Computed values

Ba2Pa2O7 (space group #139) by HSE → computed least direct gap 5.12 eV
CaAg3Ga2 (space group #74) by r²SCAN → computed band gap 0.00 eV
AgVF4 (space group #14) by r2SCAN+U → spin polarisation of a current along its best direction 0.0 %, largest altermagnetic splitting 0.00 eV, mean altermagnetic splitting 0.000 eV, lead of the best altermagnetic order over the best other -6.6 meV per magnetic atom
Li2CaPb (space group #225) by GGA-PBE → volume 21.9 Å³ per atom
Ag2AlCrO4 (space group #166) by r2SCAN+U → volume 11.5 Å³ per atom
La2YbO4 (space group #166) by GGA-PBE → net magnetic moment 0.00 μB per atom
MnTiO3-I, transition: Néel by PBE force theorem → Curie-Weiss temperature by the force theorem -391 K, magnon bandwidth by the force theorem 24 meV, magnon speed by the force theorem 9.4 km/s [experimental value: Curie-Weiss temperature = -219 K (I, magnetic susceptibility), highest magnon energy = 10.7 meV (at 2 K, by inelastic neutron scattering)]
Co2TeSe (space group #187), double counting: fixed, kelvin: 600 by PBEsol+DMFT at 600 K with a fixed double counting, paramagnetic → paramagnet's gap by DMFT 0.0 eV, mass enhancement by DMFT 2.8, electronic heat capacity coefficient γ by DMFT, per formula unit 27.5 mJ/(mol K²), paramagnet's largest lasting local moment along one axis by DMFT 0.9 μB, largest instantaneous local moment along one axis by DMFT 1.58 μB
KCoF4 (space group #63) by HSE → largest atomic moment 3.15 μB, magnetisation 0.00 T, lead of parallel spins over the best other order -98 meV per magnetic atom
InGa3O3N2 (space group #186) by r²SCAN → net magnetic moment 0.00 μB per atom
SrLa2Se4 (space group #122) by r2SCAN+rVV10 → density 5.97 g/cm³, cohesive energy 5.41 eV/atom
CdCO3 (space group #62) by HSE → computed least direct gap 4.16 eV